Formula	Space group	System	experiment	Method	Result
orthorhombic TaMo	Cmmm	+2.4% shear strain between [100] and [010]	-	LDA	electronic DOS in a window of about ±0.2 eV centered on the Fermi energy 0.639 states/eV per atom; average electron speed at the Fermi level 7.245 10⁵ m/s; elastic strain energy 1.619 meV per atom; shear stress τ 1.347 GPa
cubic BeCo	Pm$\bar{3}$m	-	volume 8.85 Å³/atom (diffraction)	MACE-MPA-0 (machine-learned potential)	cell volume per atom 8.7 A^3/atom
skutterudite EuOs$_{4}$Sb$_{12}$	-	+2% uniaxial strain along [111]	-	CHGNet 0.3.0 (machine-learned potential)	cell volume per atom 24.7 A^3/atom
TiSiTe	-	sheet, on the lattice of ZrSiTe	-	SCAN	electronic DOS in a window of about ±0.2 eV centered on the Fermi energy 0.357 states/eV per atom
zinc-blende ZnS	F$\bar{4}$3m	-1% biaxial strain in the (111) plane	-	r²SCAN	elastic strain energy 2.144 meV per atom; ⟨σ$_{∥}$⟩ (tension positive) -1.666 GPa
Ru	-	-	volume 13.55 Å³/atom (diffraction)	r²SCAN	cell volume per atom 13.5 A^3/atom
NiAs-type MoN	-	-	MoN (hexagonal): density 9.18 g/cm³ (theoretical (full) density)	GGA-PBE	lattice constant a 2.858 Å; unit-cell parameter c 5.689 Å; density ρ 9.074 g/cm^3; average nearest-neighbor distance 2.178 Å
trigonal NiCuAl$_{3}$	P3m1	-	-	EAM (force field)	cell volume per atom 15.9 A^3/atom
trigonal Cu$_{2}$InGaO$_{4}$	P$\bar{3}$m1	-	-	GGA-PBEsol	cell volume per atom 12.4 A^3/atom
monoclinic AgCuAl$_{3}$	P2/m	-	-	PET-OMat-S (machine-learned potential)	cell volume per atom 16.5 A^3/atom
orthorhombic Ta$_{3}$CP$_{2}$	Amm2	-	-	r²SCAN+rVV10	electronic DOS in a window of about ±0.4 eV centered on the Fermi energy 0.338 states/eV per atom
orthorhombic Fe$_{4}$PtPdNi$_{2}$	Pmm2	-	-	GGA-PBEsol	longest center-to-vertex distance in the Ni coordination polyhedron 2.594 Å